We ran PBEsol on SnGeSSe (R3m) (remark: doubtful: it relaxed to a cell whose proportions differ from the given one's by over 8%; without LO-TO splitting) and found that its maximum zone-center phonon frequency (no LO-TO splitting) is 204 cm⁻¹.
When zinc-blende BP (F-43m) is calculated with PBEsol (remark: without LO-TO splitting), the maximum zone-center phonon frequency (no LO-TO splitting) is 810 cm⁻¹. Experiment gives it a highest zone-centre phonon of 794 cm⁻¹ (zinc blende, 300 K, Raman scattering).
When Cs₂PtAuF₆ (Fm3̄m) is calculated with CHGNet 0.3.0 (machine-learned potential) (remark: without LO-TO splitting), the maximum zone-center phonon frequency (no LO-TO splitting) is 531 cm⁻¹.
We ran PBEsol on Cu2ScGaO4 (P-3m1) (at 3 GPa) (remark: without LO-TO splitting) and found that its maximum zone-center phonon frequency (no LO-TO splitting) is 761 cm⁻¹.
We ran LDA on PaC (Fm3̄m) (remark: without LO-TO splitting) and found that its maximum zone-center phonon frequency (no LO-TO splitting) is 385 cm⁻¹.
When wurtzite SiGe (P6₃mc) (+1.2% uniaxial strain along [11-20]) is calculated with GFN1-xTB (tight binding) (remark: without LO-TO splitting), the maximum zone-center phonon frequency (no LO-TO splitting) is 331 cm⁻¹. Measurements on Si0.5Ge0.5 (diamond-type random alloy, Fd-3m) find a highest zone-centre phonon of 490 cm⁻¹ (film, 300 K, Raman scattering).
When A-type La₂O₃ (-2% biaxial strain in the (0001) plane) is calculated with PBEsol (remark: without LO-TO splitting), the maximum zone-center phonon frequency (no LO-TO splitting) is 443 cm⁻¹. In the lab, unstrained La2O3 (P-3m1) shows a highest zone-centre phonon of 408 cm⁻¹ (single crystal, Raman spectroscopy).
We ran r²SCAN on GaAlNP (P3m1) (remark: without LO-TO splitting) and found that its maximum zone-center phonon frequency (no LO-TO splitting) is 712 cm⁻¹.